Calculated properties

Within TPSS, rhombohedral tin ruthenium arsenide (SnRuAs₂) in R3m (at 0.5 GPa) is found to have a density of states within about 0.2 eV of the Fermi level of 0.614 states/eV per atom and a mean Fermi velocity of 4.670 10⁵ m/s.
Within vdW-DF-C09, orthorhombic Co-Cu compound CoCu in Cmmm is found to have a volume of 11.0 Å³/atom.
Within DFT-PBE, GeSiO4 in Pc (+0.5% uniaxial strain along [010]) is found to have a mean electron effective mass of 0.63 m_e.
Within DFT-PBE, tetragonal NbZrSi₂O₈ in I4̄m2 (+3% biaxial strain in the (110) plane, other dimensions held) is found to have a density of states within about 0.4 eV of the Fermi level of 0.259 states/eV per atom.
Within DFT-PBEsol, orthorhombic Se in Pmma is found to have a volume of 21.8 Å³/atom. Experiment gives Se (P21/c) a volume of 29.25 Å³/atom (150 K, diffraction).
orthorhombic titanium molybdenum niobium oxide (TiMo₂NbO₈) in Immm (on the lattice of TiV2NbO8) was studied in DFT-r2SCAN, where its density of states within about 0.4 eV of the Fermi level equals 0.414 states/eV per atom.
Within DFT-PBE, hexagonal Hf-Sc compound HfSc₃ in P6̄m2 is found to have a density of states within about 0.2 eV of the Fermi level of 1.766 states/eV per atom and a mean Fermi velocity of 2.112 10⁵ m/s.
gallium antimonide (GaSb) (+1% biaxial strain in the (001) plane) was studied in DFT-PBEsol, where its energy relative to the unstrained cell equals 1.189 meV/atom and its mean in-plane stress, positive in tension equals 0.767 GPa.
Within DFT-HSE06, tetragonal strontium zirconium tin oxide (Sr₂ZrSnO₆) in I4/m (-1% biaxial strain in the (110) plane) is found to have a calculated band gap of 6.09 eV.
Within MACE-MPA-0 (machine-learned potential), InCu3O2 in R-3m (remark: doubtful: it relaxed to a cell whose proportions differ from the given one's by over 8%; without LO-TO splitting) is found to have a highest zone-center phonon frequency of 610 cm-1.
trigonal platinum tungsten selenide (PtWSe₄) in P3m1 was studied in GFN1-xTB (tight binding), where its volume equals 18.1 Å³/atom.
Within DFT-PBEsol, trigonal strontium zinc antimonide (SrZn₂Sb₂) in P3̄m1 (at 4 GPa) is found to have a density of states within about 0.2 eV of the Fermi level of 0.042 states/eV per atom.
Within vdW-DF-cx, tetragonal strontium hafnium zirconium oxide (Sr₂HfZrO₆) in P4/mcc (remark: doubtful: it includes the strain energy of another functional's geometry) is found to have an energy relative to the I4/m order of 0.314 meV/atom.
Within SevenNet-0 (machine-learned potential), cubic Ti-W compound TiW in Pm3̄m (+1.2% uniaxial strain along [111]) is found to have a lowest optical phonon at the zone centre (negative if imaginary) of 157.4 cm⁻¹.
Within PBEsol+D3, In2GaAs3 in I-4m2 (remark: without LO-TO splitting) is found to have a highest zone-center phonon frequency of 246 cm-1.
monoclinic Mn₂Te₃O₈ in C2/c was studied in PBE+U, where its volume equals 16.6 Å³/atom. Experiment gives it a volume of 15.67 Å³/atom (diffraction).
Within DFT-r2SCAN, an atomically thin sheet of BN (+1% biaxial strain in its plane) (remark: without LO-TO splitting) is found to have a highest zone-center phonon frequency of 1308 cm-1.
Within PBE+U, a sheet of CoCl2 is found to have an electron affinity of 4.80 eV.
Cd3MnO4 in Pm-3m was studied in DFT-PBEsol, where its net magnetic moment equals 0.00 μB/atom.
Within PET-MAD-S 1.6 (machine-learned potential), Ti4S6TeSe in Pm (remark: doubtful: it includes the strain energy of another functional's geometry) is found to have a formation energy of -1.41 eV/atom.
trigonal GeSi₅C₆ in P3m1 was studied in DFT-PBEsol, where its density equals 3.697 g/cm³, its mean distance to the nearest neighbour equals 1.896 Å, its lattice constant a equals 3.111 Å, its lattice constant c equals 15.28 Å and its mean distance from the Ge site to its 4 nearest neighbours equals 1.948 Å.
orthorhombic hafnium titanium nitride (HfTiN) in Cmmm (-1% uniaxial strain along [100]) was studied in optB88-vdW, where its volume equals 13.8 Å³/atom.
cubic iron silicide (Fe₃Si) in Pm3̄m was studied in DFT-PBE, where its density equals 7.132 g/cm³, its mean distance to the nearest neighbour equals 2.525 Å, its lattice constant a equals 3.571 Å and its mean distance from the Si site to its 12 nearest neighbours equals 2.525 Å. Measurements on Fe3Si (cubic, Fm-3m) find a density of 7.23 g/cm³.
trigonal MoSeS in P3̄m1 (-1.6% biaxial strain in the (0001) plane) was studied in LDA (VWN), where its calculated smallest direct gap equals 0.958 eV.